Formula	Symmetry	System	Theory	HSE06 lattice thermal conductivity κ_lat in the c direction at 300 K from the phonon Boltzmann equation [W/(m K)]	experiment
dialuminum trisulfide	I4₁/amd, no. 141	temperature: 300	HSE06 hybrid DFT	6.11	-
ZnBe₄Te₅	R3m, no. 160	temperature: 300	HSE06 hybrid DFT	15.43	-
LaAuSn	F-43m	temperature: 300	HSE06 hybrid DFT	3.06	-
LiSi3As3	C2/m	temperature: 300	HSE06 hybrid DFT	5.66	-
Li₂Cu₄TaVS₈	P-42m, no. 111	temperature: 300	HSE06 hybrid DFT	1.69	-
PtSnS	Pca2₁, no. 29	temperature: 300	HSE06 hybrid DFT	19.06	-
2H-CuAlO2	P63/mmc	temperature: 300	HSE06 hybrid DFT	81.03	CuAlO2 (delafossite, R-3m): thermal conductivity = 3.5 W/(m K) (298 K)
CaBi3Ge3Sb5O24	P3	temperature: 300	HSE06 hybrid DFT	2.15	-
AlTaO4	I41md	temperature: 300, grain: 20	HSE06 hybrid DFT	10.37	AlTaO4 (C2/m): thermal conductivity = 3.9 W/(m K) (polycrystal, 94.5% dense, 298 K, laser flash with DSC heat capacity)
Na₂NiO₂	Immm, no. 71	temperature: 300	HSE06 hybrid DFT	9.37	-
Ca₂LaTaO₆	P2₁, no. 4	temperature: 300	HSE06 hybrid DFT	1.82	-
RhTaO4	I41md	temperature: 300	HSE06 hybrid DFT	18.21	-